Experiment gives ZnS (cubic, F-43m) a refractive index of 2.4 (at 632 nm, 298 K). Experiment gives ZnS (wurtzite, P63mc) a size of the birefringence of 0.004 (single crystal, at 1400 nm). wurtzite zinc(II) sulfide was studied in HSEsol, of the electrons alone, at long wavelengths, where its birefringence equals 0.021 and its refractive index equals 2.282. Within r2SCAN+rVV10, VBO4 [I-4, no. 82] is found to have a density of 2.63 g/cm³, an energy above competing phases of 44 meV/atom and a cohesive energy of 6.24 eV/atom. When Bi3O2S3 (I4/mmm) is measured, the volume is 20.31 Å³/atom (diffraction). Bi3O2S3 [C2/m, no. 12] was studied in r2SCAN+rVV10, where its volume equals 21 Å³ per atom. BaCu2GeS4 [P3121] was studied in r2SCAN's bands fitted to HSE06's (with spin-orbit coupling), where its band gap of the bands used, in HSE06 with spin-orbit coupling equals 2.36 eV. Within r2SCAN+rVV10, MgBeTe2 [I-42d, no. 122] is found to have a density of 4.37 g/cm³, an energy above competing phases of 38 meV/atom and a cohesive energy of 3.38 eV/atom. GeV3O9 [Cc, no. 9] was studied in r2SCAN+U, where its calculated band gap equals 0.8 eV. Within r²SCAN, lithium niobite (LiNbO2) is found to have a formation energy of -2.6 eV per atom. RbSb [P212121, no. 19] (temperature: 600, bands: hse06, doping: 19) was studied in Boltzmann transport at a constant relaxation time (r2SCAN's bands fitted to HSE06's, with spin-orbit coupling), where its Seebeck coefficient with 10¹⁹ holes per cm³ at 600 K from the bands alone equals 468 μV/K, its conductivity mass with 10¹⁹ holes per cm³ at 600 K equals 1.44 mₑ, its complexity factor with 10¹⁹ holes per cm³ at 600 K equals 1.5, its peak power factor with holes at 600 K for 10 fs equals 20.3 μW/(cm K²), its peak power factor with holes at 600 K for 10 fs along the best axis equals 50.9 μW/(cm K²) and its ratio of the best axis's peak power factor with holes at 600 K to the worst axis's at that doping equals 19.7. Within r²SCAN, AgCrF4 [P21/c, no. 14] is found to have a formation energy of -2.5 eV per atom. ZrSi2O6 [C2/c, no. 15] (temperature: 300) was studied in HSE, where its lattice thermal conductivity along c at 300 K by the Boltzmann equation in HSE06 equals 2.87 W/(m K). TiV2O4 [C2/m] was studied in HSE, where its calculated band gap equals 1.1 eV. Within perturbation theory (r2SCAN), Bi2In4Se9 [P-3c1, no. 165] is found to have an electronic permittivity, as AMSET was given it of 12.0. N2S3O [Cc] was studied in r2SCAN+rVV10, where its bulk modulus equals 12 GPa. pyrite-type magnesium fluoride was studied in r²SCAN, where its lattice thermal conductivity in its best direction at 300 K by the Boltzmann equation in r2SCAN equals 9.76 W/(m K). Ni2CrSe4 [C2/m, no. 12] was studied in r²SCAN, where its density equals 6.39 g/cm³, its energy above competing phases equals 56 meV/atom, its cohesive energy equals 3.75 eV/atom and its states at Fermi level equals 0.39 per eV per atom. In experiments on CaNb2O4 (Pbcm), the volume is 12.55 Å³/atom (diffraction). Within r²SCAN, CaNb2O4 [Pbcn, no. 60] is found to have a volume of 13 Å³ per atom.